We ran derived from G0W0 with the Bethe-Salpeter equation (from r2SCAN) on Na₃Mg₂PCl₄ (R-3m) and found that its theoretical mismatch between the optical gap and 4.4 eV is 0.63 eV.
When AgMnF₃ (R-3) is calculated with r2SCAN+U, the theoretical band gap is 1.34 eV.
We ran r2SCAN+rVV10 on MnNiPbBi (P3m1) and found that its net moment is 0.00 μB/atom.
When ThCu₂ (P6/mmm) is calculated with r2SCAN meta-GGA, the volume is 19.2 Å³/atom. Experimentally, it has a volume of 19.29 Å³/atom (diffraction).
When Ba₃Ca₃TlBi₂ (P-62m) is calculated with r2SCAN+rVV10, the energy of formation is -0.85 eV/atom.
We ran DFT (PBE) on Mg₃V₂B₁₀ (Cmmm) and found that its net moment is 0.00 μB/atom.
We ran r2SCAN meta-GGA on Mg2TaO3(BO3) (Cmcm) and found that its energy of formation is -2.90 eV/atom.
We ran the learned potential PET-OMATPES, at its own relaxed structure and not DFT's on KPb₂GdTe₄ (I4/mmm) and found that its volume in a learned potential, at its own relaxed structure is 34.97 Å³ per atom, its formation energy in a learned potential, at its own relaxed structures is -1.033 eV per atom and its energy above rivals in a learned potential, at its own relaxed structures is 74 meV per atom.
We ran r2SCAN meta-GGA on Ti₃Mn₃GeAs₂ (P-62m) and found that its volume is 15.1 Å³/atom.
When Gd₂CBr₂ (P-3m1) is calculated with HSE06+D3, the volume is 23.5 Å³/atom.
When RbAl(SeO₄)₂ (P-1) is calculated with r2SCAN meta-GGA, the electronic permittivity by r2SCAN is 2.47.
We ran r2SCAN+rVV10 on SrFeSi (P4/nmm) and found that its density is 4.42 g/cm³, its energy above competing phases is 123 meV/atom, its cohesive energy is 4.16 eV/atom and its states at Fermi level is 0.13 per eV per atom.
When TlBiO2 (P21/m) is calculated with a fit to the RPA's screening (on r2SCAN's bands), the inverse range of the screening is 1.23 Å⁻¹.
When LaPd2Ga (Pnma) is calculated with r2SCAN meta-GGA, the energy of formation is -0.90 eV/atom.
We ran DFT (PBE) on orthorhombic sodium tetrafluoroborate and found that its theoretical least direct gap is 7.99 eV.
We ran r2SCAN+rVV10 on Ba₂IrO₄ (I4/mmm) (remark: the magnetic order is undecided) and found that its net moment is 0.12 μB/atom.
When NaLiGa₂S₄ (I-4) is calculated with HSEsol, the volume is 21.3 Å³/atom.
When V₂O₂(SO₄)₃ (C2) is calculated with r2SCAN+U+rVV10, the volume is 13.3 Å³/atom.
We ran r2SCAN+rVV10 on Mg₂SiS₄ (I-42m) and found that its net moment is 0.00 μB/atom.
When KAgLa₂S₄ (Cmcm) is calculated with r2SCAN+D3, the volume is 26.5 Å³/atom.
When CeThN₃ (C2/m) is calculated with r2SCAN meta-GGA, the volume is 15.2 Å³/atom.
When LiBe(SO₄)F (C222₁) is calculated with HSE06 hybrid DFT, the theoretical band gap is 8.58 eV.
When Mn2FeO6 (P2) is calculated with r2SCAN+U, the density is 5.18 g/cm³ and the energy above competing phases is 84 meV/atom.
When NaCrP₂S₆ (Fdd2) is calculated with r2SCAN meta-GGA, the density is 2.32 g/cm³, the energy above competing phases is -39 meV/atom and the cohesive energy is 3.64 eV/atom.
When CsNaBi₃F₁₁ (P1) is calculated with DFT (PBE), the volume is 19.2 Å³/atom.
We ran r2SCAN+rVV10 on UZrO₄Cl₂ (Amm2) and found that its energy of formation is -2.89 eV/atom.
When AlVI6 (C2/m) is calculated with r2SCAN+rVV10, the largest atomic moment is 2.12 μB, the magnetisation is 0.00 T and the lead of parallel spins over the best other order is -1 meV per magnetic atom.
When potassium dodecahydro-closo-dodecaborate (Fm-3) is calculated with DD-r2SCANH, the theoretical band gap is 8.66 eV.
When LaMgNi (Pnma) is calculated with DFT (PBE), the energy of formation is -0.26 eV/atom.
We ran r2SCAN meta-GGA on Sr₃Mn₂Ni₄P₆ (I4/mmm) and found that its volume is 17.7 Å³/atom.
When BiCdSe₂Br (C2/m) is calculated with HSE06 hybrid DFT, the theoretical band gap is 2.02 eV.
When K₂FeSe₂ (Ibam) is calculated with HSE06 hybrid DFT, the net moment is 0.00 μB/atom.